We ran PBEsol+U on alpha-Zn2V2O7 in C2/c and found that its theoretical band gap is 2.74 eV.
We ran r2SCAN+SOC on monoclinic Cu4SiGeTe6 in Cm (-2.4% biaxial strain in the (100) plane) and found that its N(E) within ~0.4 eV of EF is 0.199 states/eV per atom.
When Heusler NbCo2Al in Fm-3m (at 2 GPa) is calculated with DFT-r2SCAN, the volume per atom is 13.0 Å3/atom.
We ran DFT-PBEsol on orthorhombic BeZnSi2P4 in Ama2 and found that its theoretical band gap is 0.00 eV.
We ran DFT-HSE06 on tetragonal LaCoGa6 in P4/mmm (remark: without LO-TO splitting) and found that its maximum zone-center phonon frequency (no LO-TO splitting) is 262 cm-1.
When orthorhombic TaVGe in Imma is calculated with PET-OMat-S (machine-learned potential), the lowest optical phonon frequency at Γ (imaginary shown as negative) is 99.40 cm-1.
When trigonal InAlPSb in P3m1 is calculated with DFT-r2SCAN, the E_f is -0.26 eV per atom.
When trigonal Sn3Sc2Se6 in P-31m is calculated with DFT-r2SCAN, the E_f is -1.04 eV per atom.
When monoclinic MnSnSe4 in P2/m (spins up-up-down-down) is calculated with DFT (LDA), the N(E) within ~0.4 eV of EF is 0.499 states/eV per atom and the largest single-site spin moment (m_max) is 2.421 μB.
We ran DFT-PBEsol on orthorhombic Sr2LiAgIn4Si2 in Amm2 and found that its volume per atom is 23.3 Å3/atom.
When B19 TiPt is calculated with LAK, the N(E) within ~0.2 eV of EF is 0.821 states/eV per atom and the average Fermi velocity is 3.690 10⁵ m/s.
Experiment gives InAs (F-43m) a volume of 27.79 Å³/atom (diffraction). When hexagonal indium arsenide in P63/mmc is calculated with DFT-PBEsol, the volume per atom is 22.8 Å3/atom.